First-principles data

Calculations on a neutral Mg vacancy in Ca3Mg4Ge4 in C2/m (33-atom cell) with DFT-PBEsol yield a near-Fermi-level density of states (DOS, window half-width ≈ 0.4 eV) of 0.239 states/eV per atom.

Calculations on a sheet of TaGeTe4 in Cmc21 (2 layers) with DFT (LDA) yield a near-Fermi-level density of states (DOS, window half-width ≈ 0.2 eV) of 0.463 states/eV per atom.

Calculations on LiFe₃C in Pm-3m with DFT-r2SCAN yield a total magnetic moment per atom of 1.56 μB/atom.

Calculations on the (110) surface of Ti8Ta in I4/mmm (6.1 Å film) with DFT-HSE06 yield a computed Eg of 0.00 eV.

With PBEsol+SOC, we obtain for a (100) thin film of PdNi₄ (about 7 Å thick ({211} on the underlying cubic axes), with Fe for the outermost Ni) a total magnetic moment per atom of 1.03 μB/atom.

Calculations on a neutral missing Ti atom (VTi) in zinc orthotitanate in Imma (28-atom cell) with DFT-r2SCAN yield an avg. 1NN radial relaxation around the defect (+ outward, − inward) of 0.221 Å and a maximum host-atom displacement of 0.333 Å.

Calculations on a (110) thin film of Ti₂MoAl (about 14 Å thick, with Nb for the outermost Ti) with DFT-PBEsol yield a work function of 4.89 eV.

With SG4, we obtain for Ta₃NbMo₂ in P4/mmm (remark: doubtful: it includes the strain energy of another functional's geometry) a ΔEf of -0.12 eV atom⁻¹.

With DFT-HSE06, we obtain for the (100) surface of CaTiIr2Ge in I-4m2 (4.0 Å film) a work function of 3.41 eV.

Calculations on a (110) slab of Hf₂Zr₂NbN₅ in I4mm (6.7 Å film) with DFT-HSE06 yield a computed Eg of 0.00 eV.

Calculations on Sc₇MoN₈ in P4/mmm (far pair) with DFT-r2SCAN yield a near-Fermi-level density of states (DOS, window half-width ≈ 0.4 eV) of 0.193 states/eV per atom.

With DFT-HSE06, we obtain for Fe replacing Cu (FeCu) (site 2 of 2) in copper selenophosphate in Pmn2₁ (1 in 12) a computed largest energy gap near the Fermi level of 0.744 eV, a computed HOMO-LUMO energy gap ΔEHL of 0.744 eV, a net spin magnetic moment per cell of 3 μB and a highest spin moment of any atom of 2.990 μB. Experimentally, undoped Cu3PSe4 (Pmn21) has a band gap of 1.4 eV (powder, 295 K, diffuse reflectance).

With DFT-PBEsol, we obtain for TaNb15C8 in Cm a near-Fermi-level density of states (DOS, window half-width ≈ 0.4 eV) of 0.477 states/eV per atom.

With PET-OMat-S+D3(BJ) (machine-learned potential), we obtain for the (010) surface of TiSi2C3 in Imm2 (9.6 Å film) a surface energy of 2.57 J/m2.

With DFT (LDA), we obtain for W substituting for Ru in Ru2Al3 in I4/mmm (1 in 10) a near-Fermi-level density of states (DOS, window half-width ≈ 0.4 eV) of 0.325 states/eV per atom.

Calculations on KZrO₃ in C2/m with DFT-PBEsol yield a Debye temperature from elastic constants of 443.1 K.

Calculations on As replacing Te (AsTe) (site 1 of 3) in Hg₆SeTe₅ in P2 (1 in 10) with PET-OMAD-S (machine-learned potential) yield a ΔE_sub of 0.73 eV.

Calculations on a neutral Cd-on-Mg antisite (next to 1 S and 3 Te) in Mg2Cd3S4Te in R3m (40-atom cell) with DFT-HSE06 yield a computed largest energy gap near the Fermi level of 1.107 eV and a computed HOMO-LUMO energy gap ΔEHL of 1.107 eV.

With DFT-HSE06, we obtain for a substitutional Sb dopant (SbW) in alpha-tungsten (1 in 32) (remark: doubtful: it includes the strain energy of another functional's geometry) a ΔE_sub of 1.90 eV.

Calculations on a (001) slab of Ti₄Mo in P2₁/m (8.0 Å film) with HISS (remark: doubtful: it includes the strain energy of another functional's geometry) yield a surface energy of 1.92 J/m2.

Calculations on In2Al2As2PSb in Cm with r2SCAN+SOC yield a volume per atom of 26.3 Å³/atom.

With PET-OMat-S (machine-learned potential), we obtain for Sr₃V₂O₅H₂ in Immm (remark: not the ground state) a G_VRH of 66.98 GPa, an E_VRH of 167.6 GPa and a Poisson's ratio νH in the Hill approximation of 0.251.

Calculations on Na3AgTe4O14 in C2/m with DFT-HSE06 (remark: doubtful: it includes the strain energy of another functional's geometry) yield a formation energy referenced to the Imma phases of Ag₂Te₂O₇ and Na₂Te₂O₇ of -4.482 meV per atom.

Calculations on a neutral C interstitial (Cᵢ) in Cr₅B₂Ge in I4/mcm (32-atom cell) with MS-B86bl yield a near-Fermi-level density of states (DOS, window half-width ≈ 0.4 eV) of 0.897 states/eV per atom.

With optB86b-vdW, we obtain for Au6CuSn12 in R-3 (remark: doubtful: it includes the strain energy of another functional's geometry) a ΔEf of -0.11 eV atom⁻¹.

Calculations on a (100) slab of Ti₄Co in I4/m (10.5 Å film) with DFT-HSE06 yield a work function of 3.75 eV.

Calculations on a neutral N interstitial (Nᵢ) in Ti₅O in C2/c (36-atom cell, Ti-rich) with DFT-r2SCAN yield an E_f of -4.13 eV.

With DFT-r2SCAN, we obtain for the (10-10) surface of MgZn2F6 in P-31m (17.7 Å film) a surface energy of 0.86 J/m2.

With DFT-HSE06, we obtain for Zn replacing Ga (ZnGa) in GaAl₅As₂Sb₄ in P3m1 (1 in 4) a computed largest energy gap near the Fermi level of 0.597 eV and a computed HOMO-LUMO energy gap ΔEHL of 0.000 eV.

Calculations on a (100) slab of BaCuSi in P4/nmm (8.3 Å film) with DFT-PBEsol yield a work function of 2.91 eV.

Calculations on a neutral missing In atom (VIn) (12-fold site) in Ca₃In₄Ge₂ in P31m (27-atom cell, from the pure elements) with DFT-r2SCAN yield an E_f of 0.32 eV.

With DFT-r2SCAN, we obtain for a (010) slab of Ag₂Al in P2₁/m (8.9 Å film) a near-Fermi-level density of states (DOS, window half-width ≈ 0.2 eV) of 0.292 states/eV per atom.